Computed values

* ordered In0.5Al0.5P0.5Sb0.5 (space group Pmm2, No. 25), +2.4% uniaxial deformation along [001]: GGA-PBEsol lowest optical phonon at the zone centre (negative if imaginary) 63.85 cm⁻¹
* In (space group P6_3/mmc, No. 194): GGA-PBE (remark: doubtful) density of states within about 0.2 eV of the Fermi level 0.487 states/eV per atom, mean Fermi velocity 9.491 10⁵ m/s
* face-centered cubic Ir: PBE+SOC density of states within about 0.2 eV of the Fermi level 0.981 states/eV per atom, mean Fermi velocity 6.880 10⁵ m/s
* ordered AlAs0.5Sb0.5 (space group P3m1, No. 156): GGA-PBEsol (remark: doubtful) mean distance to the nearest neighbour 2.521 Å
* MnFe2Pd3Ni6 (space group Pmm2, No. 25): PET-OMat-S (machine-learned potential) volume 12.4 Å³ per atom
* Al3P2As (space group P3m1, No. 156): GGA-PBEsol hole mass (harmonic mean over directions) 0.307 m_e, shear modulus (Hill average) 43.61 GPa, Young's modulus (Hill average) 111.1 GPa, elastic constant C11 148.6 GPa, elastic constant C12 52.98 GPa
* V8TlO13 (space group P1, No. 1): r²SCAN net moment 0.04 μB per atom
* VGe2Sb (space group P3m1, No. 156), at p = 6 GPa: r2SCAN+rVV10 computed band gap 0.00 eV
* Fe2PtPd (space group I4/mmm, No. 139): PW91 net moment 1.65 μB per atom
* AgGaSeTe (space group Cc), +1.2% biaxial strain in the (001) plane: GGA-PBE computed band gap 0.29 eV
* BiAlO3 (space group R3m, No. 160): LDA volume 10.6 Å³ per atom
* TiSn4S8Se2 (space group P3m1, No. 156): PET-MAD-S 1.6+D3(BJ) (machine-learned potential) shear modulus (Hill average) 22.40 GPa, Young's modulus (Hill average) 56.23 GPa, elastic constant C11 127.3 GPa, elastic constant C12 39.40 GPa, elastic constant C13 12.53 GPa, elastic constant C33 35.55 GPa
* Li2TiTa (space group Pmm2): GGA-PBE density of states within about 0.2 eV of the Fermi level 0.717 states/eV per atom, mean Fermi velocity 3.936 10⁵ m/s
* AlB2-type LuB2 (space group P6/mmm, No. 191), biaxial ε∥ = -1%, (0001) plane: GGA-PBEsol volume 10.7 Å³ per atom [expt.: unstrained LuB2 (P6/mmm): volume = 11.26 Å³/atom (diffraction)]
* Ge2Sb2O5 (space group P-3m1, No. 164): rev-vdW-DF2 lattice constant a 3.464 Å, lattice constant c 12.78 Å, density 5.863 g/cm³, mean distance to the nearest neighbour 2.298 Å
* CoPtGe2 (space group P21): LDA elastic Debye temperature 226.2 K
* B2Te5 (space group I4/m, No. 87): GGA-PBEsol lowest optical phonon at the zone centre (negative if imaginary) 86.95 cm⁻¹
* ordered AlP0.4As0.4Sb0.2 (space group I-4m2, No. 119): GGA-PBEsol density 3.376 g/cm³, mean distance to the nearest neighbour 2.441 Å, lattice constant a 4.027 Å, lattice constant c 28.42 Å, mean distance from the Al site to its 4 nearest neighbours 2.466 Å
* W2S3Se (space group P-6m2), P-6m2 order with 15% unlike pairs: r²SCAN (remark: doubtful: it includes the strain energy of another functional's geometry) energy of formation -0.81 eV per atom
* ordered Hf0.5Zr0.5O2 (space group Pc, No. 7): r²SCAN volume 11.2 Å³ per atom
* AgH4GaO4 (space group P2/m, No. 10): LAK mean electron mass 0.38 electron masses
* ordered Al0.5Ga0.5P0.75As0.25 (space group Pm, No. 6), at p = 0.5 GPa: GGA-PBEsol computed smallest direct gap 1.312 eV
* CdSe (space group Fm-3m, No. 225): GGA-PBEsol mean Fermi velocity 4.415 10⁵ m/s
* MnMoGe2 (space group P2_1, No. 4): revPBE density of states within about 0.2 eV of the Fermi level 0.563 states/eV per atom, spin polarisation near the Fermi level 1.01 %, largest spin moment on one atom 2.655 μB